First-principles data

Mo₂CrNbN₄ (P3̄m1, trigonal)
functional: PBEsol
calculated VBM–CBM gap: 0.00 eV

C₁₀H₁₄O₄Pt (P1̄, triclinic)
functional: r²SCAN+rVV10
calculated VBM–CBM gap: 2.58 eV

FeNiCo16 (C2/m)
functional: r2SCAN
calculated VBM–CBM gap: 0.00 eV

Ir₃CuAl₆ (P3m1, trigonal), biaxial ε_∥ = -2%, (0001) plane
functional: PBEsol
calculated VBM–CBM gap: 0.00 eV

Na₂CrO₄ (R3̄, rhombohedral), biaxial ε_∥ = +0.5%, (0001) plane
functional: MS2
calculated VBM–CBM gap: 3.16 eV

LaTaN2O (Fmmm), started as Fmmm
functional: HSE06
calculated VBM–CBM gap: 1.60 eV
experiment: LaTaN2O (C2/m): band gap = 1.99 eV (powder, diffuse reflectance)

MgHg3S4 (R3m)
functional: GW (G₀W₀@r²SCAN)
calculated VBM–CBM gap: 0.77 eV

C₄H₆N₂S₂Ge (Pmmn, orthorhombic)
functional: DD-r²SCANH
calculated VBM–CBM gap: 6.45 eV